DFT results

zinc-blende GaAs (F-43m) by HSE06 hybrid DFT → calculated least direct gap 1.45 eV, calculated band gap with spin-orbit coupling 1.33 eV; vs experiment: band gap 1.35 eV (cubic), band gap 1.43 eV (zincblende)
monolayer SnSe$_2$ supported on Tl (0001) by r2SCAN+rVV10 with HSE06 band edges (remark: this method failed a lab check: a barrier's change between two contacts, against spectra) → electron barrier 0.0480 eV, hole barrier 1.39 eV
I4/mmm SrO2(001) on Fm-3m GeTe(110) by r2SCAN+rVV10 with HSE06 band edges → valence offset (film less substrate) -1.82 eV, conduction offset (film less substrate) 2.61 eV
Cmcm ZrSi(010) on Fm-3m Rh(100) by r2SCAN+rVV10 → work of separation 6.35 J/m², shortest distance across 2.42 Å, contact potential -0.655 eV
R-3c Ga2O3(01-12) on F-43m BAs(110) by r2SCAN+rVV10 → work of separation 2.01 J/m², shortest distance across 1.43 Å, interface dipole -1.48 eV
Ag (001) deposited on CaMoO$_4$ (001) by r2SCAN+rVV10 with HSE06 band edges → electron barrier 0.511 eV
CaO (100)/CaMg$_2$N$_2$ (10-11) heterojunction by r2SCAN+rVV10 with HSE06 band edges → valence offset (film less substrate) -1.91 eV, conduction offset (film less substrate) 0.0935 eV
SiTe$_2$ (0001)/Mo (111) junction, fit 2 by r2SCAN+rVV10 → work of separation 2.53 J/m², shortest distance across 2.53 Å, contact potential 1.25 eV
FePt (001)/AlAs (110) junction by r2SCAN+rVV10 (remark: this method failed a lab check: work of separation) → work of separation 2.39 J/m²
Fm-3m TiN(100) on C2/c SnNb2O6(001) by r2SCAN+rVV10 (remark: this method failed a lab check: work of separation) → work of separation 1.07 J/m²
Cmcm V2B3(010) on P42/nmc HfO2(100) by r2SCAN+rVV10 → shortest distance across 1.87 Å, interface dipole 0.853 eV
Sr$_3$SiO$_5$ (101)/SrSe (100) heterojunction by r2SCAN+rVV10 with HSE06 band edges → valence offset (film less substrate) -1.26 eV, conduction offset (film less substrate) 1.42 eV
SrMg$_2$As$_2$ (0001)/MnS (100) junction by r2SCAN+rVV10 → work of separation 0.799 J/m², shortest distance across 2.53 Å, interface dipole -0.434 eV
Sn (110)/ErAs (100) junction by r2SCAN+rVV10 → work of separation 0.824 J/m², shortest distance across 3.02 Å, contact potential 0.511 eV
Nb$_5$Si$_3$ (110)/Zn$_3$Mo$_2$O$_9$ (001) by r2SCAN+rVV10 with HSE06 band edges (remark: this method failed a lab check: a barrier's change between two metals on one substrate) → electron barrier 1.29 eV, hole barrier 3.12 eV
P63/mmc Cd(0001) on Pm-3m SrTl(100), fit 4 by r2SCAN+rVV10 → work of separation 1.19 J/m², shortest distance across 3.26 Å, contact potential 1.20 eV
ZnSnP$_2$ (110)/CdSnP$_2$ (110) junction by r2SCAN+rVV10 → work of separation 1.76 J/m², shortest distance across 2.39 Å, interface dipole 0.0915 eV
hafnium tin oxide Hf$_3$SnO$_8$ (P1, #1) by HSE06 hybrid DFT → calculated least direct gap 5.37 eV, calculated band gap with spin-orbit coupling 5.34 eV
NbB$_2$ deposited on AlSb (110) by r2SCAN with HSE06 band edges (remark: this method failed a lab check: a barrier's change between two contacts on one III–V crystal; this method failed a lab check: a barrier's change between two nitrides or other such compounds on Si or Ge) → electron barrier 0.719 eV, hole barrier 0.852 eV
orthorhombic CaBi$_2$Ta$_2$O$_9$ by r2SCAN meta-GGA → volume 13.4 Å³/atom; vs experiment: volume 13.21 Å³/atom (diffraction)
cubic CdS (110)/Cu$_2$O (110) junction, fit 2 by r2SCAN+rVV10 → work of separation 1.03 J/m², shortest distance across 2.11 Å, interface dipole 0.193 eV
MoTeS on WSeTe by r2SCAN+rVV10 (remark: unreliable, as it has next to no gap) → binding energy 18.5 meV/Å², spacing 3.60 Å, interface dipole 0.364 eV
Pnma Ca3AsN(100) on Imma Ca3GeO(121) by r2SCAN+rVV10 → work of separation 2.07 J/m², shortest distance across 2.34 Å, interface dipole -0.650 eV
ZrAl$_3$ (001)/RuSi (110) by r2SCAN+rVV10 with HSE06 band edges (remark: this method failed a lab check: a barrier's change between two metals on one substrate) → electron barrier 0.404 eV, hole barrier 0.292 eV